Calculated properties

ordered NiGe0.5Si0.5 (Pmm2) by PBE => longest distance from Si to its first shell of neighbours 2.774 Å
Al2BaO6Zr (R32) by r²SCAN => formation energy -3.15 eV/atom
ordered Ge0.2Si0.8C (R3m) by PBE => volume 10.8 Å³/atom
ordered InSe0.5S0.5 (Pmn21), (001)-plane biaxial strain: +1.6% by PBE (remark: doubtful) => mean electron effective mass 0.50 m_e
Ba4HfO8Sn (C2/m) by WC (remark: doubtful) => hole mass (harmonic mean over directions) 1.732 m_e
NiPt2RuSi4 (Pm), P = 12 GPa by LDA => volume 12.9 Å³/atom
Sn2Si3Ge5 (R3m), +1.5% uniaxial strain along [0001], other dimensions held by PET-OMAD-S (machine-learned potential) => energy relative to the unstrained cell 1.995 meV/atom, uniaxial stress, positive in tension 1.764 GPa
zinc-blende CdS (F-43m), +1.5% biaxial strain in the (111) plane by Stillinger-Weber (force field) => energy relative to the unstrained cell 4.705 meV/atom, mean in-plane stress, positive in tension 1.982 GPa
HfSe2Te2W (P-6m2) by r²SCAN (remark: doubtful: it includes the strain energy of another functional's geometry) => formation energy -0.52 eV/atom
ordered V5Sn1.5Si1.5 (P-62m) by PBEsol => volume 14.7 Å³/atom
Al2AsIn2P3 (Pm) by r²SCAN+D3(BJ) (remark: doubtful: it includes the strain energy of another functional's geometry) => formation energy -0.50 eV/atom
B4 MgO, -0.8% uniaxial deformation along [11-20] by LDA => volume 11.7 Å³/atom; vs observed: unstrained MgO (Fm-3m): volume 9.34 Å³/atom (diffraction)
Pd4Ni3 (R-3m), spins ferromagnetic by PBE => net magnetic moment 0.50 μB/atom
Ba2HfO6Pb (P4/mmm) by r²SCAN => mean electron effective mass 0.21 m_e
AlBGa2N4 (Pm), (001)-plane biaxial strain: -2% by PBEsol (remark: doubtful) => hole mass (harmonic mean over directions) 0.593 m_e
N3Sc2Y (Immm), same cell size and shape as Sc2InN3 by PBE => mean distance to the nearest neighbour 2.246 Å, mean distance from the Y site to its 6 nearest neighbours 2.334 Å
BaMnSb2 (I4/mmm), -0.75% uniaxial strain along [110] by r²SCAN => largest spin moment on one atom 4.150 μB, energy relative to the unstrained cell 0.307 meV/atom, uniaxial stress, positive in tension -0.442 GPa; vs observed: BaMnSb2 (I4/mmm): ordered moment 3.95 μB (for Mn, at 4 K, by neutron diffraction, on a single crystal)
AlCoTi (P3m1) by PBE => calculated band gap 0.00 eV
AlBi2O6Sc (R3) by PBEsol => mean electron effective mass 1.11 m_e
quartz (O2Si) (P3221), (0001)-plane biaxial strain: -2% by PBE => static dielectric constant 4.7; vs observed: unstrained O2Si (quartz, P3121): static permittivity 4.52
YP (Fm-3m) by PET-OMat-S (machine-learned potential) => volume 22.8 Å³/atom; vs observed: volume 22.57 Å³/atom (diffraction)
Al2C2GeSc2 (R3m) by SevenNet-0 (machine-learned potential) => shear modulus (Hill average) 16.43 GPa, Young's modulus (Hill average) 46.84 GPa, elastic constant C11 117.7 GPa, elastic constant C12 110.6 GPa, elastic constant C13 70.28 GPa, elastic constant C33 214.8 GPa
Cl6IrRu, two-dimensional (2D) nanosheet, +2% uniaxial strain along the shortest lattice vector by PW91 => density of states within about 0.2 eV of the Fermi level 0.866 states/eV per atom, spin polarisation near the Fermi level -92.79 %, largest spin moment on one atom 0.681 μB
ordered WSe1.25Te0.75 (Cm) by PBE+D3(BJ) (remark: doubtful) => mean electron effective mass 0.44 m_e
Fe9Pd2Pt (P4/mmm), +1% biaxial strain parallel to (001), zero out-of-plane strain by PBEsol => density of states within about 0.4 eV of the Fermi level 1.128 states/eV per atom, spin polarisation near the Fermi level -52.02 %, largest spin moment on one atom 2.691 μB, energy relative to the unstrained cell 2.996 meV/atom, mean in-plane stress, positive in tension 4.018 GPa
BaPbO3 (Imma) by PBEsol => volume 15.7 Å³/atom; vs observed: volume 15.44 Å³/atom (diffraction)
cobalt blue (Al2CoO4), +3.6% biaxial strain parallel to (001), zero out-of-plane strain by HSE06 => calculated band gap 4.76 eV; vs observed: Al2CoO4 (Fd-3m): band gap 3.9 eV (powder, nanostructure, diffuse reflectance)
HfN3Ta2 (P-6) by LDA => density of states within about 0.2 eV of the Fermi level 0.225 states/eV per atom
Mg4HfSnSi2N8 (P1), on the lattice of Mg4SnGeSi2N8 by PBEsol => mean electron effective mass 0.35 m_e
In2Ga6Se5S3 (P3m1), -2.25% biaxial strain in the (0001) plane by r²SCAN+D3(BJ) => lattice constant a 3.663 Å, lattice constant c 32.60 Å, density 4.992 g/cm³, mean distance to the nearest neighbour 2.436 Å, shortest distance from Ga to its first shell of neighbours 2.352 Å, longest distance from Ga to its first shell of neighbours 2.608 Å
MnO2 (P42nm), P = 12 GPa by PBE => hole mass (harmonic mean over directions) 1.959 m_e, largest spin moment on one atom 2.151 μB; vs observed: MnO2 (rutile, P42/mnm) at ambient pressure: ordered moment 2.34 μB (for Mn, neutron scattering)
In2S3 (R-3m) by LDA (VWN) => calculated smallest direct gap 0.865 eV; vs observed: In2S3 (β, I41/amd): smallest direct gap 2.0 eV (300 K, optical)